Computed values

crystal, symmetry, case, method, result, expt.
CsSi25As3, P3m1, -, DFT (r2SCAN), B_0 79 GPa, -
Cl2Zn, P42/nmc, -, DFT (r2SCAN), formation energy -1.38 eV per atom, Cl2Zn (Pna21): formation enthalpy -415.1 kJ/mol (at 298 K)
GeO8Si3, P3221, -, DFT (r2SCAN), shear elastic modulus 39 GPa; elastic modulus 90 GPa, -
Co2Fe3Th, P6/mmm, -, DFT (r2SCAN), ρ_calc 9.52 g cm⁻³; energy relative to the most stable decomposition products 120 meV atom⁻¹; cohesive energy E_c 4.94 eV per atom; DOS at the Fermi level 0.69 per eV per atom, -
Al2CoGa, Cmcm, -, DFT (r2SCAN), "surface energy γ of the lowest-energy face in its most stable termination 1.02 J m-2; Φ (lowest-energy face, lowest-energy termination) 4.64 eV; Al fraction of the lowest-energy surface in top view 1 %", -
RhTe16Zn15, I-43m, -, r²SCAN+rVV10, shear elastic modulus 25 GPa; elastic modulus 64 GPa, -
Nb3Sn2Ta3, P4mm, -, DFT (r2SCAN), ρ_calc 11.53 g cm⁻³; cohesive energy E_c 6.20 eV per atom; DOS at the Fermi level 0.90 per eV per atom, -
AgBa4F4Na3Te4, P-42m, -, r²SCAN+rVV10, shear elastic modulus 20 GPa; elastic modulus 52 GPa, -
Li4Se4Ti, Pnma, (001) facet, r²SCAN+rVV10, surface energy per unit area 0.39 J m-2, -
GdMg6NO11Sr5, P-1, -, DFT (r2SCAN), volume per atom 13.2 Å3/atom, -
ordered inverse spinel Mg2O4Ti, -, interstitial H, "r²SCAN, against HSE06's band edges", donor ionisation energy (E_C − E_D) 1.28 eV; depth of the deepest CTL from the closest band edge 1.28 eV; H⁺ interstitial formation energy at the top of the valence band (chemical potential from H2 gas) -1.98 eV, -
Ge6SiTa10, P-31m, (0001) facet, DFT (r2SCAN), electron work function 4.02 eV, -
Ag2BaTe4Ti, I-42m, -, r²SCAN+rVV10, calculated energy gap 0.00 eV, -
CdCu4Ge2O8Zn, P2, -, DFT (r2SCAN), shear elastic modulus 51 GPa; elastic modulus 138 GPa, -
Pd2Ru2Ti3, I4/mmm, -, DFT (r2SCAN), formation energy -0.73 eV per atom, -
CTh2, R-3m, -, r²SCAN+D4, volume per atom 24.7 Å3/atom, -